Bi substituting for Mo in TiMoS4 (P-6m2) (1 in 4) was studied in rev-vdW-DF2, where its substitutional energy equals 5.23 eV.
The (10-11) surface of ilmenite-type NaNbO3 (R-3) (8.9 Å film) was studied in DFT (PBE), where its ionization energy equals 6.10 eV.
Within PBE0@PBE, the (100) surface of ZrO2 (P42/nmc) (5.4 Å film) is found to have an ionization energy of 6.27 eV.
Within r2SCAN meta-GGA, Zn substituting for Mg (4-fold site) in Mg2Sn3O8 (P63mc) (1 in 4) is found to have an a-axis lattice constant of 6.248 Å, a unit cell dimension c of 9.322 Å, an average distance from the impurity site to the 4 nearest atoms of 2.030 Å and a volume change per atom of -0.030 %.
A (100) slab of orthorhombic GeSc2Se2Te2 (Imm2) (slab thickness = 8.4 Å) was studied in DFT (PBEsol), where its average nearest-neighbor distance equals 2.656 Å, its distance between the top and bottom atomic planes of the slab equals 6.791 Å and its shortest nearest-neighbor distance equals 2.525 Å.
Within PBE+D3(BJ), a Cd dopant on a Hg site (Cd_Hg) in trigonal HgZnS2 (P3m1) (site fraction 1/9) (remark: doubtful: it includes the strain energy of another functional's geometry) is found to have a substitutional energy of -1.04 eV.
A sheet of HfTe2 was studied in r²SCAN+rVV10, where its near-Fermi-level density of states (DOS, window half-width ≈ 0.4 eV) equals 0.153 states/eV per atom.
Sn substituting for Zn in PdZnAl4 (I422) (1 in 4) was studied in DFT-LDA, where its near-Fermi-level density of states (DOS, window half-width ≈ 0.4 eV) equals 0.320 states/eV per atom.
Within r2SCAN meta-GGA, cubic Zr4CN3 (Pm-3m) is found to have a GH of 166.9 GPa, a Young's modulus (Voigt–Reuss–Hill average) of 411.5 GPa and a ΔH_mix relative to ZrN (Fm-3m) and ZrC (Fm-3m) of -32.69 meV/atom.
Within r2SCAN meta-GGA, a neutral Sc monovacancy (V_Sc) in tetragonal LaSc2S4I (P4/mmm) (32 atoms per supercell) (remark: doubtful) is found to have a net magnetic moment of the simulation cell (spin only) of 0.000 μB and a maximum local spin moment of 0.000 μB.
A (11-20) slab of CuPt-ordered Ga2AsSb (R3m) (slab thickness = 8.3 Å) was studied in DFT (PBEsol), where its ionization energy equals 4.73 eV.
Within DFT (PBEsol), a (001) slab of tetragonal Li4PH (I4_1/a) (slab thickness = 12.1 Å) is found to have a conduction band minimum below the vacuum level of 2.10 eV.
Within DFT (PBE), NaSc3HgSb3As (R3m) (remark: doubtful: the gap is so narrow that the bands may be inverted) is found to have a CBM effective mass of 0.13 m_0.
Within r²SCAN+D3(BJ)-ATM, a (10-10) slab of 2H delafossite GaCuO2 (slab thickness = 5.2 Å) is found to have an ionization energy of 5.01 eV.
Within MACE-MPA-0+D3(BJ) (machine-learned potential), BaSrZrPbO6 (F-43m) is found to have a formation energy per atom of -2.68 eV per atom.
Within DFT (PBE), a (110) slab of orthorhombic TiTaGe2Si2 (F222) (slab thickness = 8.4 Å) is found to have a work function Φ of 4.29 eV.
A neutral Se-on-S antisite in Hf3SSe5 (P3m1) (36-atom cell, from the pure elements) was studied in r²SCAN+D3(BJ), where its defect formation energy equals 0.48 eV.
Within r2SCAN meta-GGA, an As dopant on a N site (As_N) (site 3 of 6) in triclinic GaAlN2 (P1) (site fraction 1/12) is found to have an a-axis lattice constant of 3.218 Å, a cell parameter along the b axis of 5.212 Å, a unit cell dimension c of 8.527 Å, an average distance from the impurity site to the 4 nearest atoms of 2.244 Å and a volume change per atom of 7.324 %.
A neutral Te-on-Pb antisite defect (Te_Pb) in B1 PbTe (supercell of 32 atoms, under tellurium-rich conditions) was studied in WC (remark: doubtful: it includes the strain energy of another functional's geometry), where its defect formation energy equals 0.89 eV.
rhombohedral Mn2SeTe (R3m) was studied in PET-OMat-S (machine-learned potential) (remark: not the ground state), where its K0 equals 35 GPa.
A (010) slab of orthorhombic CaZn3Se4 (Amm2) (slab thickness = 10.1 Å) was studied in DFT (PBE), where its average nearest-neighbor distance equals 2.422 Å, its distance between the top and bottom atomic planes of the slab equals 9.299 Å and its shortest nearest-neighbor distance equals 2.344 Å.
Within DFT (PBEsol), a neutral Na monovacancy (V_Na) (4-fold site) in orthorhombic Na3CuO2 (Ibam) (24-atom host supercell, chemical potentials taken from the elemental phases) is found to have a defect formation energy of 1.43 eV.
Within HSE06@PBE, a two-dimensional crystal of Hf2ZrS4Te2 is found to have a computed widest gap in the density of states around EF of 1.380 eV and a computed energy gap between occupied and unoccupied states of 1.380 eV.
In5GaN6 (P31m) was studied in GFN1-xTB (tight binding), where its ΔH_mix relative to InN (P63mc) and GaN (P63mc) equals -32.92 meV/atom.
In the lab, NbS (P-6m2) shows a volume of 15.55 Å³/atom (diffraction). hexagonal NbS (P-6m2) was studied in DFT (PBEsol), where its mean atomic volume equals 15.1 Å3/atom.
monoclinic Sn3GeSi2N8 (Pm) was studied in MACE-MPA-0 (machine-learned potential), where its formation energy per atom equals -0.23 eV per atom.
Within DFT (PBE), a neutral Mg vacancy (site 1 of 2) in Mg2SnSiN4 (I-4) (32-atom cell, from the pure elements) (remark: doubtful: it includes the strain energy of another functional's geometry) is found to have a defect formation energy of 6.38 eV.
Within PET-MAD-S 1.6 (machine-learned potential), a (110) slab of tetragonal NbTaC2 (P4/mmm) (slab thickness = 4.5 Å) is found to have a surface energy σ of 1.82 J/m^2.
Within PBE+D3(BJ), a two-dimensional crystal of rhombohedral In2SeS (R3m) (2 layers thick) is found to have a computed energy gap of 1.16 eV.
The (010) surface of RbBSe3 (P21/c) (12.3 Å film) was studied in revPBE+D3(BJ), where its ionization energy equals 3.65 eV.
A neutral Al monovacancy (V_Al) (site 4 of 4) in monoclinic Al4As3Sb (Cm) (+1.2% biaxial epitaxial strain on (10-10) (ordered-phase indexing), 32-atom simulation cell) was studied in DFT (PBEsol) (remark: doubtful), where its net magnetic moment of the simulation cell (spin only) equals 0.082 μB and its maximum local spin moment equals 0.009 μB.
When GeO2 (P42/mnm) is measured, a = 4.388, c = 2.859 Å (tetragonal, X-ray diffraction) and the density is 6.28 g/cm³ (tetragonal, single crystal). rutile GeO2 (P42/mnm) was studied in r2SCAN meta-GGA, where its a-axis lattice constant equals 4.414 Å, its unit cell dimension c equals 2.878 Å, its ρ equals 6.197 g/cm3, its average nearest-neighbor distance equals 1.881 Å and its shortest nearest-neighbor distance equals 1.881 Å.